Computed values

Experiment gives YCuS2 (Pnma) a volume of 21.06 Å³/atom (diffraction). HSE06 predicts that YCuS2 [P3m1, #156] has a volume of 20.6 Å³ per atom.